Q: What does hybrid DFT (HSE06) give for α-Mn₂SiO₄?
A: The theoretical band gap E_g is 3.80 eV.

Q: What does HSE06 with spin-orbit coupling give for Bi₂ZnO₅ [Pbca, orthorhombic]?
A: The theoretical band gap E_g is 1.41 eV.

In the lab, GaTe (P63/mmc) shows a smallest direct gap of 1.45 eV (film, optical transmission).
Q: What does HSE06+D3 give for h-GaTe?
A: The theoretical band gap E_g is 0.58 eV.

Q: What does hybrid DFT (HSE06) give for cubic antiperovskite Ca₃PN?
A: The theoretical band gap E_g is 1.63 eV.